When Ti3VB4 (Pm, monoclinic) is calculated with r2SCAN, the electronic density of states near the Fermi level (within about 0.2 eV) is 0.454 states/eV per atom.

We ran rVV10 on Ga2Se2Te (R-3m, rhombohedral) (at the lattice parameters of Sb2Se2Te) and found that its electronic density of states near the Fermi level (within about 0.2 eV) is 0.543 states/eV per atom.

When Sn2CSi (Pmm2, orthorhombic) is calculated with PBEsol, the electronic density of states near the Fermi level (within about 0.2 eV) is 0.323 states/eV per atom and the mean Fermi speed is 7.290 10⁵ m/s.

When TiCr3O6 (R3, rhombohedral) is calculated with PBE, the electronic density of states near the Fermi level (within about 0.2 eV) is 0.411 states/eV per atom, the DOS spin polarization near E_F is -98.78 % and the largest atomic spin magnetic moment is 2.753 Bohr magnetons.

When CeLaTa2Se2 (P4mm, tetragonal) (at the lattice parameters of CeLaTa2Te2) is calculated with PBE (remark: doubtful), the electronic density of states near the Fermi level (within about 0.2 eV) is 1.435 states/eV per atom and the DOS spin polarization near E_F is 10.80 %.

Measurements on Fe3Ga (Fm-3m) at ambient pressure find an ordered moment of 2.5 μB (for Fe). When D03 Fe3Ga (at 5 gigapascals) is calculated with PBEsol, the electronic density of states near the Fermi level (within about 0.2 eV) is 0.814 states/eV per atom, the mean Fermi speed is 2.558 10⁵ m/s, the DOS spin polarization near E_F is -33.43 % and the largest atomic spin magnetic moment is 2.355 Bohr magnetons.

When a 2D sheet of NbWS4 (uniaxial strain of +2% in the sheet plane, transverse to the shortest primitive vector, no Poisson relaxation) is calculated with GFN1-xTB (tight binding), the electronic density of states near the Fermi level (within about 0.2 eV) is 0.829 states/eV per atom, the E_strained − E_unstrained is 3.235 meV per atom and the 2D uniaxial stress σ (positive in tension) is 1.456 N/m.

We ran r2SCAN on TaMo2N3 (P-3m1, trigonal) (at 9 gigapascals) and found that its electronic density of states near the Fermi level (within about 0.2 eV) is 0.534 states/eV per atom.

We ran RPBE on Cu2HgSiO4 (P-3m1) (remark: doubtful: the run may have ended in a false, metastable or unconverged electronic or spin state) and found that its electronic density of states near the Fermi level (within about 0.2 eV) is 0.495 states/eV per atom and its largest atomic spin magnetic moment is 0.000 Bohr magnetons.

When cubic TiH2 ([111] axis strained uniaxially by -1.2%) is calculated with PBEsol, the electronic density of states near the Fermi level (within about 0.2 eV) is 0.544 states/eV per atom, the mean Fermi speed is 1.977 10⁵ m/s, the E_strained − E_unstrained is -0.321 meV per atom and the uniaxial tensile stress (negative in compression) is 0.566 GPa.

When TaAgCo2 (P4/mmm, tetragonal) is calculated with PBEsol (remark: doubtful), the electronic density of states near the Fermi level (within about 0.2 eV) is 0.153 states/eV per atom.

When VW2 (Fmmm, orthorhombic) (under biaxial strain of +1.6% in the (001) plane) is calculated with PBEsol, the electronic density of states near the Fermi level (within about 0.2 eV) is 0.550 states/eV per atom, the mean Fermi speed is 6.236 10⁵ m/s, the E_strained − E_unstrained is 10.85 meV per atom and the mean in-plane stress (negative in compression) is 7.022 GPa.